Relaxed structures from a DFT study of interstitial Pd in InP (F-43m)

They can include metastable forms and reference structures, such as a clean host or a free molecule. Learned potentials proposed many of the starting structures, and made any amorphous part.

A periodic cell (In64P64Pd, charge +2, atomic moments summing to 1.2 μB), relaxed in r2SCAN+rVV10 with forces of up to 0.10 eV/Å left:
129
Lattice="-11.7714 0 11.7714 0 11.7714 11.7714 -11.7714 11.7714 0" pbc="T T T"
In -0.004 0.004 -0.002
In -5.884 2.947 2.944
In -5.908 8.843 2.95
In -11.764 14.711 2.947
In -2.927 5.874 2.963
P -4.419 4.413 4.421
P -7.36 7.353 4.414
P -10.304 10.3 4.408
P -13.255 13.253 4.403
In -11.776 11.788 5.849
In -5.884 0.005 5.889
In -8.83 2.948 5.89
In -2.945 2.945 5.889
In -5.885 5.892 5.889
In -8.825 8.842 5.866
In -2.943 8.838 5.895
In -11.766 17.66 5.893
P -10.268 7.331 7.341
P -13.272 10.324 7.314
P -10.327 13.262 7.338
P -13.255 16.201 7.349
P -7.353 4.414 7.355
P -4.42 7.367 7.354
P -7.359 10.296 7.354
P -16.185 13.244 7.36
In -11.78 8.834 8.669
In -11.775 2.943 8.834
In -5.885 2.946 8.829
In -8.81 5.875 8.847
In -2.946 5.903 8.827
In -5.879 8.838 8.832
In -0.004 8.836 8.831
In -14.717 11.775 8.828
In -8.815 11.832 8.766
In -11.775 14.756 8.813
In -8.836 17.666 8.828
P -10.29 4.403 10.298
P -13.23 7.321 10.314
P -7.344 7.355 10.298
P -16.232 10.324 10.272
P -10.259 10.298 10.307
P -4.415 10.307 10.299
P -7.364 13.243 10.306
P -19.142 13.253 10.289
P -13.271 13.289 10.274
P -16.196 16.202 10.29
P -10.304 16.193 10.302
P -13.247 19.136 10.298
Pd -12.181 9.256 11.374
In -14.711 2.942 11.77
In -11.755 5.84 11.791
In -14.879 8.83 11.761
In -8.776 8.827 11.789
In -2.943 8.837 11.769
In -17.696 11.788 11.769
In -5.878 11.776 11.77
In -11.771 11.945 11.765
In -20.598 14.711 11.78
In -8.825 14.739 11.764
In -14.732 14.756 11.77
In -17.653 17.661 11.779
In -11.776 17.672 11.768
In -5.906 17.658 11.764
In -8.841 20.607 11.769
P -10.303 7.368 13.244
P -19.137 10.3 13.24
P -22.074 13.241 13.241
P -16.207 13.262 13.217
P -4.419 13.252 13.239
P -19.133 16.192 13.24
P -13.243 16.194 13.241
P -7.358 16.188 13.249
P -16.184 19.134 13.24
P -10.304 19.132 13.241
P -13.246 22.077 13.239
P -13.247 4.402 13.255
P -16.204 7.33 13.277
P -13.238 10.298 13.286
P -7.34 10.31 13.257
P -10.268 13.265 13.279
In -20.606 11.776 14.71
In -14.776 11.833 14.729
In -8.808 11.762 14.737
In -2.945 11.778 14.703
In -17.671 14.731 14.718
In -11.783 14.74 14.721
In -20.597 17.661 14.719
In -14.717 17.666 14.709
In -8.836 17.667 14.708
In -17.65 20.596 14.719
In -11.776 20.607 14.703
In -11.758 8.827 14.771
P -13.248 7.354 16.202
P -16.19 10.297 16.184
P -10.289 10.31 16.206
P -19.134 13.243 16.181
P -13.239 13.244 16.182
P -7.351 13.253 16.194
P -22.075 16.192 16.183
P -16.184 16.191 16.181
P -10.296 16.189 16.187
P -19.131 19.132 16.185
P -13.242 19.132 16.179
P -16.195 22.086 16.173
In -20.598 14.731 17.645
In -17.67 17.654 17.647
In -11.78 17.659 17.639
In -14.732 20.604 17.618
In -17.66 11.793 17.655
In -11.776 11.777 17.668
In -14.726 14.725 17.656
In -20.598 20.596 17.667
P -13.246 10.306 19.13
P -16.185 13.248 19.132
P -10.306 13.252 19.126
P -19.135 16.191 19.133
P -13.236 16.195 19.131
P -22.076 19.133 19.133
P -16.206 19.153 19.11
P -19.143 22.086 19.121
In -14.77 17.655 20.544
In -14.714 11.777 20.602
In -8.842 11.778 20.599
In -17.661 14.725 20.591
In -17.698 20.603 20.583
P -13.245 13.247 22.071
P -16.184 16.195 22.08
P -19.137 19.132 22.074
P -22.077 22.077 22.07

A periodic cell (In64P64Pd), relaxed in r2SCAN+rVV10:
129
Lattice="-11.7714 0 11.7714 0 11.7714 11.7714 -11.7714 11.7714 0" pbc="T T T"
In -5.848 5.851 0.018
In -8.816 8.818 0.014
In -2.934 0.003 2.933
In -5.883 2.946 2.94
In -8.827 5.888 2.942
In -11.772 8.832 2.943
In -5.885 8.829 2.942
In -8.829 11.774 2.943
P -4.412 4.415 4.411
P -7.356 7.358 4.414
P -10.3 10.302 4.414
P -13.241 13.244 4.412
In -5.85 0.024 5.848
In -0.019 5.851 5.847
In -8.827 2.945 5.885
In -2.941 2.945 5.882
In -11.767 5.888 5.884
In -5.884 5.886 5.883
In -14.702 8.832 5.88
In -8.828 8.831 5.885
In -2.943 8.829 5.885
In -11.771 11.774 5.885
In -5.885 11.77 5.884
In -8.829 14.704 5.88
P -7.356 4.417 7.356
P -10.3 7.361 7.358
P -4.415 7.359 7.356
P -13.242 10.306 7.359
P -7.359 10.303 7.358
P -16.178 13.25 7.357
P -10.304 13.245 7.359
P -13.246 16.182 7.357
In -8.815 0.016 8.814
In -11.772 2.947 8.827
In -5.886 2.945 8.826
In -14.701 5.884 8.827
In -8.828 5.888 8.827
In -2.943 5.888 8.827
In -17.574 8.837 8.832
In -11.771 8.833 8.829
In -5.886 8.831 8.827
In -0.016 8.819 8.816
In -14.712 11.779 8.829
In -8.831 11.774 8.83
In -2.945 11.774 8.828
In -11.776 14.715 8.83
In -5.882 14.704 8.828
In -8.836 17.573 8.834
P -10.299 4.416 10.298
P -13.241 7.362 10.302
P -7.359 7.361 10.299
P -16.177 10.325 10.321
P -10.303 10.305 10.302
P -4.415 10.302 10.299
P -13.245 13.247 10.303
P -7.36 13.245 10.303
P -19.128 13.253 10.302
P -16.185 16.187 10.296
P -10.324 16.179 10.323
P -13.252 19.13 10.303
In -14.705 2.937 11.769
In -8.829 2.946 11.771
In -11.771 5.888 11.769
In -5.885 5.888 11.767
In -14.712 8.833 11.774
In -8.83 8.833 11.77
In -2.944 8.832 11.772
In -17.668 11.785 11.782
In -11.774 11.777 11.773
In -5.886 11.774 11.77
In -14.717 14.719 11.774
In -8.831 14.715 11.775
In -11.784 17.672 11.784
P -13.241 4.415 13.24
P -16.178 7.36 13.245
P -10.303 7.361 13.241
P -13.244 10.305 13.243
P -7.36 10.306 13.242
P -22.069 13.24 13.237
P -10.304 13.247 13.244
P -4.412 13.244 13.24
P -16.187 13.25 13.248
P -19.125 16.186 13.238
P -13.25 16.189 13.249
P -7.358 16.182 13.245
P -16.185 19.128 13.238
P -13.238 22.073 13.238
P -19.128 10.305 13.25
P -10.303 19.13 13.251
In -11.771 2.936 14.704
In -14.713 5.886 14.712
In -8.829 5.884 14.701
In -11.775 8.833 14.711
In -5.881 8.832 14.701
In -14.717 11.776 14.716
In -8.831 11.779 14.711
In -17.658 14.722 14.719
In -11.775 14.72 14.717
In -14.72 17.661 14.72
P -13.246 7.36 16.178
P -16.185 10.298 16.184
P -10.322 10.325 16.176
P -19.126 13.24 16.184
P -7.358 13.25 16.177
P -13.249 13.25 16.186
P -22.062 16.172 16.169
P -16.196 16.198 16.195
P -10.297 16.187 16.185
P -19.12 19.123 16.161
P -13.238 19.128 16.183
P -16.172 22.066 16.171
In -8.835 8.836 17.574
In -11.783 11.785 17.667
In -14.72 14.722 17.657
In -17.67 17.672 17.668
P -13.251 10.305 19.127
P -16.185 13.241 19.125
P -10.303 13.253 19.127
P -19.12 16.164 19.118
P -13.239 16.187 19.124
P -22.126 19.102 19.096
P -16.162 19.122 19.118
P -19.099 22.124 19.096
Pd -20.267 20.255 20.274
P -13.238 13.241 22.068
P -16.17 16.172 22.06
P -19.097 19.1 22.125
P -22.064 22.067 22.064
In -11.764 11.768 23.535

A periodic cell (In64P64Pd, charge +1, atomic moments summing to 0.6 μB), relaxed in r2SCAN+rVV10:
129
Lattice="-11.7714 0 11.7714 0 11.7714 11.7714 -11.7714 11.7714 0" pbc="T T T"
In -2.943 2.943 0.001
In -2.942 0.002 2.942
In -5.88 2.946 2.944
In -0.002 2.944 2.942
In -2.942 5.883 2.942
In -11.771 8.838 2.945
In -5.906 8.81 2.929
In -8.834 11.775 2.941
P -4.412 4.42 4.417
P -7.367 7.35 4.418
P -10.299 10.306 4.418
P -13.242 13.244 4.415
In -2.942 2.944 5.88
In -5.89 5.884 5.886
In -8.834 8.828 5.884
In -2.939 8.824 5.897
In -11.771 11.777 5.885
In -5.895 11.777 5.891
P -10.299 7.347 7.349
P -13.237 10.29 7.343
P -16.188 13.245 7.345
P -7.365 4.413 7.352
P -4.422 7.359 7.357
P -7.362 10.301 7.355
P -10.306 13.248 7.365
P -13.253 16.203 7.351
In -11.774 2.943 8.834
In -5.901 2.928 8.812
In -8.832 5.882 8.828
In -2.947 5.9 8.829
In -17.654 8.834 8.828
In -11.784 8.81 8.812
In -5.888 8.835 8.829
In 0 8.833 8.831
In -14.71 11.768 8.792
In -8.826 11.777 8.823
In -2.946 11.772 8.834
In -5.884 14.713 8.83
In -11.73 14.791 8.809
P -13.225 13.252 10.247
P -10.3 4.414 10.303
P -13.241 7.342 10.291
P -7.358 7.357 10.294
P -16.18 10.306 10.304
P -10.283 10.262 10.276
P -4.417 10.3 10.301
P -19.141 13.246 10.294
P -7.356 13.239 10.298
P -16.215 16.194 10.277
P -10.28 16.21 10.319
P -13.247 19.134 10.3
In -11.627 11.802 11.737
In -8.835 2.941 11.772
In -11.772 5.882 11.773
In -5.891 5.899 11.773
In -14.72 8.788 11.765
In -8.816 8.818 11.78
In -2.945 8.834 11.773
In -17.697 11.765 11.768
In -5.882 11.773 11.773
In -0.004 11.772 11.772
In -8.802 14.726 11.771
In -14.707 14.843 11.768
In -11.764 17.687 11.773
In -5.889 17.653 11.764
In -8.834 20.597 11.765
Pd -14.298 12.145 12.171
P -13.243 4.415 13.243
P -16.195 7.343 13.246
P -10.303 7.359 13.242
P -19.145 10.291 13.247
P -13.246 10.256 13.245
P -7.352 10.296 13.241
P -22.075 13.243 13.243
P -4.414 13.244 13.244
P -19.138 16.198 13.234
P -7.35 16.193 13.249
P -16.187 19.13 13.242
P -10.296 19.137 13.25
P -13.245 22.072 13.244
P -16.237 13.245 13.255
P -10.259 13.26 13.263
P -13.225 16.219 13.262
In -8.834 5.892 14.719
In -11.734 8.829 14.746
In -8.8 11.768 14.726
In -11.779 14.705 14.707
In -17.678 14.777 14.743
In -14.715 17.682 14.725
In -8.836 17.652 14.715
In -17.652 20.602 14.717
In -14.749 11.796 14.849
P -13.245 7.365 16.182
P -16.217 10.266 16.201
P -10.286 10.316 16.201
P -19.124 13.244 16.179
P -7.348 13.249 16.191
P -13.228 13.26 16.221
P -22.073 16.185 16.185
P -16.173 16.201 16.199
P -10.307 16.175 16.179
P -19.128 19.13 16.184
P -13.235 19.135 16.189
P -16.181 22.07 16.185
In -11.763 5.896 17.651
In -11.765 11.77 17.68
In -5.884 11.767 17.653
In -20.6 14.721 17.656
In -14.718 14.724 17.679
In -8.834 14.712 17.653
In -11.773 17.649 17.652
In -17.662 17.667 17.664
In -20.589 20.602 17.663
In -14.717 20.595 17.654
P -13.248 10.299 19.134
P -16.189 13.238 19.13
P -10.298 13.247 19.136
P -19.127 16.181 19.129
P -13.241 16.188 19.134
P -22.073 19.135 19.128
P -16.187 19.13 19.131
P -19.125 22.075 19.131
In -8.833 11.768 20.598
In -20.588 17.671 20.591
In -14.721 17.653 20.596
P -13.246 13.243 22.073
P -16.186 16.183 22.071
P -19.125 19.133 22.07
P -22.074 22.072 22.073

A periodic cell (In64P64Pd), relaxed in r2SCAN+rVV10:
129
Lattice="-11.7714 0 11.7714 0 11.7714 11.7714 -11.7714 11.7714 0" pbc="T T T"
In -2.945 2.946 -0.001
In -2.944 0.002 2.942
In -5.886 2.946 2.942
In -0.002 2.945 2.943
In -2.947 5.887 2.944
P -4.421 4.418 4.416
P -7.35 7.351 4.397
P -10.315 10.316 4.401
P -13.247 13.245 4.413
In -8.831 8.834 5.823
In -2.946 2.947 5.883
In -5.892 5.893 5.887
In -14.714 8.832 5.886
In -11.778 11.78 5.888
P -7.349 4.398 7.346
P -10.351 7.329 7.327
P -4.398 7.351 7.343
P -7.325 10.357 7.318
P -13.25 10.309 7.355
P -16.186 13.24 7.353
P -10.306 13.25 7.353
P -13.24 16.185 7.351
Pd -8.583 8.579 8.581
In -8.829 0 8.826
In -8.831 5.824 8.828
In -14.714 5.889 8.83
In -17.657 8.829 8.826
In -11.792 8.822 8.818
In -5.825 8.835 8.819
In -14.719 11.775 8.828
In -8.817 11.792 8.815
In -17.655 14.707 8.826
In -11.772 14.72 8.826
In -14.706 17.657 8.823
P -10.315 4.404 10.314
P -7.322 7.324 10.345
P -13.248 7.356 10.308
P -16.188 10.3 10.3
P -10.295 10.298 10.295
P -4.403 10.315 10.307
P -19.13 13.241 10.3
P -13.237 13.238 10.293
P -7.354 13.249 10.304
P -16.172 16.173 10.288
P -10.299 16.188 10.298
P -13.242 19.13 10.297
In -11.773 0.003 11.769
In -17.658 5.887 11.769
In -11.779 5.889 11.778
In -14.718 8.83 11.772
In -8.813 8.817 11.784
In -2.941 8.832 11.77
In -17.657 11.774 11.771
In -11.765 11.774 11.767
In -5.887 11.778 11.773
In -20.601 14.713 11.773
In -14.705 14.709 11.764
In -8.828 14.719 11.77
In -17.619 17.625 11.794
In -11.773 17.659 11.768
P -13.248 4.412 13.246
P -16.187 7.355 13.241
P -10.302 7.353 13.243
P -19.132 10.302 13.241
P -13.235 10.295 13.234
P -7.352 10.305 13.245
P -22.075 13.244 13.241
P -16.181 13.244 13.239
P -10.293 13.241 13.239
P -4.413 13.244 13.244
P -19.13 16.181 13.244
P -13.242 16.182 13.239
P -7.355 16.186 13.24
P -16.177 19.131 13.248
P -10.303 19.131 13.24
P -13.245 22.075 13.24
In -8.828 5.887 14.712
In -17.655 8.832 14.704
In -11.767 8.83 14.71
In -5.884 8.831 14.713
In -20.601 11.778 14.709
In -14.703 11.772 14.7
In -8.827 11.771 14.712
In -17.654 14.717 14.707
In -11.769 14.71 14.705
In -14.711 17.657 14.71
In -8.831 17.657 14.704
In -11.777 20.604 14.709
P -13.237 7.356 16.179
P -16.171 10.294 16.169
P -10.298 10.299 16.184
P -13.241 13.242 16.179
P -7.355 13.239 16.181
P -19.13 13.252 16.175
P -22.07 16.185 16.184
P -16.181 16.183 16.18
P -10.292 16.174 16.174
P -19.125 19.126 16.182
P -13.249 19.132 16.178
P -16.185 22.071 16.185
In -14.704 8.831 17.647
In -17.619 11.805 17.616
In -11.797 17.627 17.621
In -11.769 5.888 17.653
In -8.826 8.829 17.653
In -11.771 11.773 17.652
In -5.886 11.772 17.654
In -20.6 14.717 17.656
In -14.709 14.718 17.653
In -8.829 14.706 17.651
In -17.653 17.657 17.652
P -13.241 10.301 19.125
P -10.302 13.241 19.128
P -16.177 13.252 19.129
P -19.125 16.185 19.125
P -13.247 16.182 19.132
P -22.069 19.128 19.125
P -16.184 19.127 19.126
P -19.128 22.07 19.126
In -11.77 8.831 20.596
In -14.709 11.778 20.596
In -17.657 14.717 20.599
In -11.774 14.713 20.598
In -20.598 17.658 20.596
P -13.243 13.244 22.072
P -16.186 16.186 22.07
P -19.128 19.128 22.069
P -22.072 22.072 22.07
In -20.601 20.602 23.54

A periodic cell (In27P27Pd, charge +1, atomic moments summing to 0.6 μB), relaxed in r2SCAN+rVV10 with forces of up to 0.19 eV/Å left:
55
Lattice="-8.8286 0 8.8286 0 8.8286 8.8286 -8.8286 8.8286 0" pbc="T T T"
In -0.065 2.948 2.93
In -3.008 5.886 2.937
P -4.448 4.349 4.373
P -7.43 7.323 4.414
P -10.349 10.279 4.384
Pd -5.413 8.346 5.391
In -2.984 2.909 5.862
In -5.945 5.716 5.865
In -0.008 5.85 5.855
In -8.898 8.829 5.868
P -10.345 7.327 7.324
P -13.289 10.266 7.328
P -7.388 10.288 7.318
P -10.326 13.208 7.309
P -7.432 4.364 7.372
P -4.46 7.328 7.35
In -5.911 2.914 8.802
In -8.889 5.886 8.817
In -2.938 5.858 8.786
In -11.811 8.804 8.78
In -5.924 8.825 8.809
In -0.033 8.794 8.79
In -8.854 11.759 8.785
In -2.995 11.779 8.817
In -5.924 14.677 8.767
P -13.277 7.308 10.233
P -10.313 10.245 10.246
P -10.355 4.412 10.287
P -7.376 7.322 10.26
P -16.268 10.307 10.256
P -4.445 10.278 10.269
P -13.274 13.225 10.252
P -7.381 13.212 10.262
P -10.342 16.172 10.265
In -14.739 8.843 11.59
In -5.912 5.867 11.736
In -8.833 8.802 11.722
In -2.985 8.815 11.742
In -5.928 11.733 11.728
In -11.736 11.784 11.663
In -8.857 14.698 11.693
P -10.284 7.308 13.192
P -13.25 10.321 13.182
P -7.393 10.27 13.21
P -16.211 13.217 13.2
P -10.322 13.226 13.209
P -13.279 16.162 13.206
In -11.627 8.867 14.638
In -5.922 8.804 14.675
In -14.734 11.772 14.666
In -8.858 11.753 14.665
In -11.809 14.702 14.671
P -13.268 13.22 16.142
P -10.313 10.313 16.195
P -16.218 16.16 16.151

A periodic cell (In64P64Pd, charge +1, atomic moments summing to 0.6 μB), relaxed in r2SCAN+rVV10 with forces of up to 0.12 eV/Å left:
129
Lattice="-11.7714 0 11.7714 0 11.7714 11.7714 -11.7714 11.7714 0" pbc="T T T"
In -0.007 0.01 0.009
In -2.948 2.955 0.011
In -2.946 -0.001 2.945
In -0.011 2.954 2.95
In -11.78 8.836 2.946
In -2.965 5.9 2.967
In -8.852 11.794 2.963
P -4.407 4.37 4.408
P -7.399 7.347 4.44
P -10.316 10.308 4.418
P -13.24 13.234 4.411
Pd -5.393 8.369 5.438
In -5.914 5.734 5.899
In -11.774 5.898 5.882
In -14.717 8.832 5.886
In -8.866 8.846 5.903
In -17.656 11.769 5.886
In -11.781 11.776 5.895
In -14.703 14.69 5.891
P -13.23 16.178 7.341
P -7.399 4.38 7.41
P -4.43 7.347 7.401
P -10.317 7.36 7.371
P -13.252 10.301 7.362
P -7.354 10.31 7.357
P -16.188 13.236 7.362
P -10.297 13.243 7.353
In -8.824 0.005 8.825
In -11.779 2.955 8.837
In -11.784 8.839 8.835
In -14.717 11.771 8.835
In -8.825 11.785 8.826
In -17.647 14.697 8.848
In -11.764 14.712 8.825
In -14.666 17.647 8.833
In -8.851 5.909 8.854
In -5.896 8.845 8.862
In -2.959 11.797 8.851
P -10.31 4.418 10.314
P -13.24 7.342 10.29
P -7.362 7.358 10.315
P -16.194 10.296 10.301
P -10.29 10.298 10.292
P -4.412 10.309 10.314
P -19.142 13.247 10.311
P -13.237 13.24 10.299
P -7.352 13.245 10.299
P -16.183 16.199 10.291
P -10.297 16.184 10.296
P -13.234 19.14 10.308
In -14.707 8.823 11.741
In -8.836 2.952 11.782
In -11.783 5.888 11.785
In -5.878 5.896 11.775
In -8.826 8.841 11.777
In -2.943 8.835 11.778
In -17.656 11.781 11.761
In -11.76 11.769 11.759
In -5.892 11.776 11.777
In -14.705 14.724 11.758
In -8.827 14.713 11.764
In -11.767 17.656 11.766
P -16.176 7.338 13.205
P -10.279 7.343 13.233
P -19.172 10.331 13.223
P -13.225 10.269 13.229
P -10.297 13.239 13.239
P -4.41 13.233 13.239
P -22.083 13.254 13.249
P -16.19 13.253 13.233
P -19.118 16.186 13.236
P -13.239 16.186 13.241
P -7.342 16.177 13.232
P -16.182 19.133 13.246
P -10.311 19.141 13.235
P -13.244 22.075 13.245
P -13.26 4.427 13.261
P -7.356 10.303 13.251
In -17.642 8.867 14.567
In -14.654 11.806 14.646
In -11.731 8.822 14.699
In -5.884 8.832 14.717
In -8.83 11.773 14.716
In -17.654 14.726 14.717
In -11.756 14.725 14.706
In -5.888 14.691 14.702
In -20.584 17.656 14.714
In -14.71 17.664 14.711
In -8.831 17.655 14.663
P -13.195 7.338 16.171
P -10.295 10.296 16.191
P -16.167 10.352 16.169
P -13.235 13.248 16.189
P -7.357 13.238 16.19
P -19.13 13.254 16.181
P -22.053 16.177 16.177
P -16.18 16.193 16.181
P -10.287 16.203 16.188
P -19.122 19.128 16.185
P -13.246 19.133 16.185
P -16.185 22.071 16.187
In -14.544 8.887 17.624
In -8.84 14.704 17.65
In -17.653 11.808 17.655
In -11.752 11.785 17.654
In -20.594 14.719 17.661
In -14.716 14.727 17.653
In -23.507 17.642 17.658
In -17.654 17.661 17.655
In -20.589 20.599 17.656
P -16.179 13.257 19.132
P -10.304 13.253 19.143
P -19.126 16.191 19.127
P -13.235 16.186 19.12
P -22.063 19.131 19.128
P -16.184 19.128 19.125
P -19.128 22.073 19.13
P -13.211 10.335 19.176
In -17.66 14.721 20.596
In -20.597 17.658 20.598
In -14.714 17.656 20.586
In -23.517 20.596 20.616
In -17.657 20.599 20.592
P -13.245 13.255 22.084
P -16.177 16.178 22.057
P -19.129 19.132 22.068
P -22.073 22.092 22.075
In -17.659 17.643 23.509
In -20.615 20.599 23.523

A periodic cell (In27P27Pd), relaxed in r2SCAN+rVV10 with forces of up to 0.10 eV/Å left:
55
Lattice="-8.8286 0 8.8286 0 8.8286 8.8286 -8.8286 8.8286 0" pbc="T T T"
In -2.939 2.944 0.011
In -5.881 5.889 0.016
In -2.938 0.013 2.946
In -5.883 2.945 2.949
In -8.812 5.891 2.948
In -2.94 5.886 2.947
In -0.009 2.962 2.963
In -5.862 8.82 2.967
P -4.41 4.412 4.421
P -7.351 7.353 4.424
P -10.3 10.299 4.422
In -5.884 0.012 5.894
In -8.818 2.944 5.892
In -5.882 5.887 5.892
In -0.009 5.925 5.926
In -8.84 8.818 5.879
In -2.907 8.816 5.919
In -11.768 11.775 5.891
In -5.895 11.768 5.974
P -10.309 7.342 7.349
P -7.354 4.413 7.361
P -4.408 7.353 7.364
P -13.236 10.299 7.36
P -7.376 10.274 7.37
P -10.294 13.238 7.364
In -5.865 2.963 8.826
In -8.839 5.879 8.82
In -2.9 5.928 8.821
In -11.777 8.818 8.819
In -5.882 8.826 8.829
In -17.637 8.851 8.846
In -8.827 11.771 8.831
P -10.301 4.413 10.303
P -13.236 7.352 10.306
P -7.376 7.363 10.282
P -16.167 10.311 10.322
P -10.29 10.276 10.284
P -4.416 10.296 10.303
P -7.355 13.235 10.304
P -13.209 13.281 10.258
P -10.275 16.201 10.319
In -5.888 5.971 11.769
In -8.829 8.827 11.775
In -11.686 11.771 11.764
Pd -14.379 12.094 12.121
P -10.294 7.351 13.246
P -7.356 10.295 13.245
P -13.204 10.259 13.28
P -10.275 13.249 13.254
P -16.231 13.279 13.275
P -13.232 16.205 13.257
In -11.784 14.702 14.702
P -10.285 10.305 16.203
P -13.234 13.248 16.21
P -16.169 16.197 16.21

A periodic cell (In27P27Pd, charge +2, net moment 2 μB), relaxed in HSE06:
55
Lattice="-8.8286 0 8.8286 0 8.8286 8.8286 -8.8286 8.8286 0" pbc="T T T"
In -2.941 2.923 0.025
In -6.058 8.82 2.943
In -5.867 2.921 2.953
In -2.912 5.813 2.982
In -8.849 11.758 2.957
P -4.419 4.389 4.43
P -10.301 10.277 4.42
P -7.363 7.308 4.459
In -8.801 2.917 5.921
In -5.858 5.86 5.916
In -8.837 8.831 5.885
In -11.765 11.758 5.873
In -5.945 11.83 5.915
In -8.832 14.711 5.891
In -2.915 8.806 5.962
P -13.269 10.307 7.33
P -7.347 4.402 7.376
P -10.263 7.309 7.359
P -4.419 7.345 7.378
P -7.354 10.267 7.368
P -10.323 13.241 7.35
In -11.776 8.823 8.67
In -2.938 5.899 8.835
In -14.711 11.759 8.838
In -8.806 11.829 8.776
In -5.937 14.696 8.785
In -8.85 17.637 8.836
In -8.807 5.861 8.863
In -5.869 8.823 8.854
P -10.292 4.389 10.302
P -13.209 7.306 10.343
P -7.345 7.346 10.304
P -16.222 10.308 10.279
P -10.259 10.262 10.328
P -4.405 10.283 10.316
P -7.35 13.226 10.33
P -13.268 13.264 10.284
P -10.302 16.171 10.315
Pd -12.162 9.226 11.399
In -5.888 5.9 11.786
In -8.763 8.805 11.81
In -11.767 11.941 11.775
In -8.836 14.715 11.769
In -11.772 17.646 11.78
P -10.306 7.357 13.246
P -16.201 13.241 13.227
P -13.224 10.261 13.292
P -7.341 10.299 13.261
P -10.258 13.239 13.293
P -13.236 16.171 13.25
In -11.781 14.715 14.716
In -14.715 17.638 14.701
P -10.29 10.299 16.211
P -13.223 13.228 16.201
P -16.197 16.188 16.181

A periodic cell (In27P27Pd, charge +1, net moment 1 μB), relaxed in HSE06:
55
Lattice="-8.8286 0 8.8286 0 8.8286 8.8286 -8.8286 8.8286 0" pbc="T T T"
In -2.942 2.932 0.059
In -5.888 5.879 0.063
In -8.815 8.846 0.053
In -5.883 2.933 2.99
In -8.807 5.88 2.987
In -2.949 5.871 2.988
In -11.766 8.839 2.986
In -5.892 8.783 2.981
In -8.864 11.762 2.986
P -4.415 4.401 4.457
P -7.354 7.338 4.468
P -10.307 10.289 4.466
In -8.81 2.93 5.939
In -11.777 5.864 5.925
In -5.884 5.868 5.926
In -14.71 8.839 5.935
In -8.848 8.803 5.913
In -11.775 11.771 5.924
In -0.02 5.964 5.965
In -2.92 8.833 5.957
In -5.941 11.802 6.066
P -7.353 4.405 7.401
P -10.306 7.336 7.396
P -4.426 7.36 7.389
P -13.229 10.288 7.396
P -7.387 10.252 7.417
P -10.299 13.236 7.401
In -2.904 5.967 8.85
In -14.705 11.763 8.841
In -8.844 5.861 8.858
In -11.786 8.804 8.859
In -5.88 8.826 8.881
In -8.828 11.778 8.873
P -10.307 4.406 10.344
P -13.237 7.338 10.345
P -7.386 7.353 10.317
P -10.28 10.253 10.316
P -4.416 10.288 10.348
P -13.217 13.237 10.296
P -7.354 13.224 10.348
P -16.169 10.305 10.358
P -10.275 16.193 10.365
In -5.883 6.014 11.813
In -8.819 8.825 11.827
In -11.626 11.8 11.772
Pd -14.306 12.131 12.203
P -10.314 7.359 13.276
P -13.25 10.263 13.282
P -7.352 10.287 13.289
P -16.233 13.236 13.3
P -10.262 13.246 13.307
P -13.221 16.197 13.307
P -10.29 10.301 16.242
P -16.163 16.193 16.25
P -13.23 13.244 16.26

A periodic cell (In27P27Pd), relaxed in HSE06:
55
Lattice="-8.8286 0 8.8286 0 8.8286 8.8286 -8.8286 8.8286 0" pbc="T T T"
In -2.909 2.912 0.012
In -5.867 5.867 0.009
In -2.903 0.008 2.904
In -5.881 2.937 2.943
In -0.01 2.91 2.911
In -8.813 5.882 2.939
In -2.94 5.881 2.943
In -5.881 8.816 2.941
P -4.41 4.406 4.416
P -7.353 7.351 4.418
P -10.294 10.289 4.415
In -5.867 0.003 5.869
In -8.817 2.937 5.886
In -11.685 5.893 5.887
In -5.883 5.881 5.886
In -0.007 5.869 5.87
In -8.825 8.826 5.886
In -2.938 8.817 5.885
In -5.892 11.685 5.892
In -11.769 11.765 5.883
P -7.355 4.41 7.36
P -10.286 7.372 7.378
P -4.414 7.351 7.358
P -13.238 10.294 7.356
P -7.374 10.284 7.379
P -10.3 13.233 7.354
In -5.884 2.935 8.819
In -8.828 5.883 8.831
In -2.937 5.883 8.816
In -11.777 8.838 8.84
In -5.882 8.828 8.83
In -8.839 11.78 8.84
P -10.295 4.407 10.3
P -13.237 7.349 10.303
P -7.375 7.372 10.29
P -16.172 10.28 10.29
P -10.309 10.306 10.312
P -4.41 10.29 10.3
P -13.234 13.23 10.278
P -7.35 13.232 10.303
P -10.278 16.165 10.283
In -5.887 5.891 11.689
In -8.838 8.838 11.779
In -11.785 11.784 11.785
P -10.3 7.35 13.242
P -13.235 10.274 13.238
P -7.353 10.295 13.242
P -16.225 13.213 13.211
P -10.275 13.23 13.236
P -13.21 16.227 13.21
Pd -14.374 14.361 14.387
P -10.286 10.281 16.177
P -13.208 13.212 16.228
P -16.173 16.17 16.177
In -17.639 17.644 17.64

A periodic cell (In27P27Pd, charge +4), relaxed in HSE06:
55
Lattice="-8.8286 0 8.8286 0 8.8286 8.8286 -8.8286 8.8286 0" pbc="T T T"
In -2.937 2.918 0.042
In -11.773 8.822 2.95
In -6.123 8.816 2.917
In -5.851 2.917 2.956
In -2.878 5.791 3.019
In -8.855 11.757 2.961
P -4.421 4.387 4.437
P -10.304 10.276 4.416
P -7.369 7.299 4.465
In -8.797 2.919 5.926
In -5.853 5.865 5.919
In -8.849 8.84 5.876
In -11.761 11.756 5.866
In -5.968 11.841 5.927
In -8.812 14.694 5.912
In -2.888 8.789 5.989
P -13.29 10.322 7.318
P -7.353 4.413 7.369
P -10.261 7.298 7.355
P -4.419 7.343 7.379
P -7.349 10.244 7.37
P -10.334 13.233 7.356
In -11.798 8.827 8.6
In -8.791 11.843 8.746
In -5.895 2.945 8.828
In -2.935 5.91 8.838
In -0.033 8.812 8.838
In -5.961 14.682 8.757
In -8.804 5.866 8.87
In -5.857 8.821 8.867
P -10.286 4.389 10.302
P -7.344 7.343 10.304
P -16.231 10.32 10.26
P -4.404 10.281 10.316
P -7.349 13.219 10.346
P -13.283 13.271 10.267
P -10.306 16.175 10.313
P -13.151 7.331 10.402
P -10.291 10.214 10.373
Pd -12.182 9.248 11.383
In -5.886 5.91 11.789
In -8.734 8.791 11.836
In -11.777 11.998 11.758
In -8.85 14.723 11.758
P -16.193 13.233 13.217
P -13.238 16.177 13.245
P -10.285 7.343 13.262
P -13.183 10.215 13.266
P -7.338 10.309 13.263
P -10.254 13.235 13.3
In -5.887 8.813 14.69
In -11.796 14.723 14.702
P -10.288 10.306 16.212
P -13.206 13.217 16.202
P -16.194 16.201 16.185
